Calculated properties

We ran SevenNet-l3i5 (machine-learned potential) on ZrNi4S4 (zirconium nickel sulfide) (I-42m) and found that its energy of formation is -0.57 eV/atom.
We ran optPBE-vdW on CaIrNi (Imma) and found that its energy of formation is -0.46 eV/atom.
We ran hybrid DFT (HSE06) on scandium monophosphide (P63/mmc) and found that its energy of formation is -1.58 eV/atom. Experiment gives ScP (Fm-3m) a formation enthalpy of -343 kJ/mol (298 K, Knudsen effusion at 1767-2209 K).
We ran hybrid DFT (HSE06) on ZrSi3C4 (Amm2) (remark: doubtful: it includes the strain energy of another functional's geometry) and found that its energy of formation is -0.04 eV/atom.